Simulation summary

r2SCAN+rVV10 predicts that BiScO3 (R3c) has a net moment of 0.00 μB per atom.

r2SCAN+rVV10 predicts that NaMgPdAgBiSb (No. 160) has a shear modulus of 21 GPa and a Young's modulus of 58 GPa.

r2SCAN gives Ba₅Bi₆O₁₈ (No. 160) a density of 8.11 g/cm³, an energy above competing phases of 40 meV/atom, a cohesive energy of 4.39 eV/atom and a states at Fermi level of 0.06 per eV per atom.

r2SCAN predicts that AlSi₂(001) (No. 141) has a work function of 4.89 eV.

strained cells' levels (r2SCAN, without spin-orbit coupling) gives CuInSiTe₄ (No. 82) (temperature: 900, bands: hse06, carriers: electrons, doping: 19) an electrons' deformation potential of 0.9 eV.

HSE06 predicts that Ta2Ru4CdSn (I41/amd) has a theoretical band gap of 0.30 eV.

r2SCAN gives BaSr2HgHf2Zr2O12 (C2) a bulk modulus of 166 GPa.

r2SCAN gives CaTh₃P₃ (No. 221) a volume of 27.4 Å³ per atom.

r2SCAN gives MgMn₄S₅ (No. 166) a theoretical band gap of 1.82 eV.

r2SCAN predicts that Fe₆Co₂Sn (No. 148) has an energy of formation of -0.01 eV per atom.

r2SCAN gives (NH₄)₄NbW₄O₁₅(101) (No. 81) (remark: perhaps lowered by a distortion) a surface energy of 0.67 J/m².

r2SCAN predicts that Sc₃ZrN₄ (No. 221) has a density of 5.09 g/cm³, an energy above competing phases of -5 meV/atom, a cohesive energy of 6.78 eV/atom and a states at Fermi level of 0.13 per eV per atom.

r2SCAN gives LiMnAu (No. 129) a bulk modulus of 60 GPa.

r2SCAN+rVV10 predicts that Na₄SnGeBr₂Cl₆ (No. 6) has a largest acousto-optic figure of merit for longitudinal sound of 25.66 10⁻¹⁵ s³/kg, a largest Brillouin figure n⁷p²/ρv of 565 10⁻⁹ m² s/kg, a change of the mean refractive index with pressure of 28.13 10⁻³ per GPa and a largest stress-optic coefficient of 22.65 per TPa.

AMSET without the carriers' screening of phonons (r2SCAN's bands fitted to HSE06's, with spin-orbit coupling) predicts that PbSnGe2Te4 (R3m) (temperature: 600, bands: hse06, carriers: holes, doping: 19) has a rate at which polar phonons scatter holes in the pure crystal at 600 K of 73.1 per ps and a Seebeck coefficient with 10¹⁹ holes per cm³ at 600 K by AMSET of 354 μV/K.

r2SCAN0 gives Si3As (C2/m) a volume of 21.7 Å³ per atom.

a learned potential, on a structure that the potential relaxed and DFT didn't gives FeSb₃O₆F₆ (No. 166) a volume by a learned potential, on a structure that it relaxed and DFT didn't of 17.01 Å³ per atom, a formation energy by a learned potential, on a structure that it relaxed and DFT didn't of -1.900 eV per atom and an energy above rivals by a learned potential, on a structure that it relaxed and DFT didn't of 78 meV per atom.

r2SCAN gives YCuZnAsP (P3m1) a net moment of 0.00 μB per atom.

r2SCAN predicts that diaspore (AlO(OH)) (Pnma) (temperature: 300) has a lattice thermal conductivity along c at 300 K by the Boltzmann equation in r2SCAN of 44.03 W/(m K). When AlO(OH) (Pmn21) is measured, the thermal conductivity is 10.9 W/(m K) (polycrystal, 295 K, time-domain thermoreflectance).

r2SCAN predicts that Pt2TiO6 (Pbcn) has a bulk modulus of 239 GPa.

HSE06 predicts that LiHoS2 (P-421m) (remark: 4f levels left out) has a theoretical least direct gap of 3.19 eV.

an independent-particle absorption spectrum (r2SCAN, shifted to HSE06's gap) gives Cd2TiNbO6 (R-3) a theoretical height of the onset of absorption above the band gap of 0.07 eV, a birefringence at 589 nm of 0.008 and a refractive index at 589 nm of 2.25.

Boltzmann equation in the hybrid HSE06 predicts that GaCr(BO3)2 (R-3) (temperature: 300) has a mean width of the phonons, as a share of their frequency, at 300 K by the Boltzmann equation in HSE06 of 0.80 % and a share of the lattice thermal conductivity that is tunnelling between modes at 300 K by the Boltzmann equation in HSE06 of 1.32 %.

strained cells' stresses (r2SCAN) gives silicon ditelluride (SiTe₂) (No. 14) (temperature: 900, bands: hse06, carriers: electrons, doping: 19) a longitudinal modulus, as AMSET was given it of 17 GPa.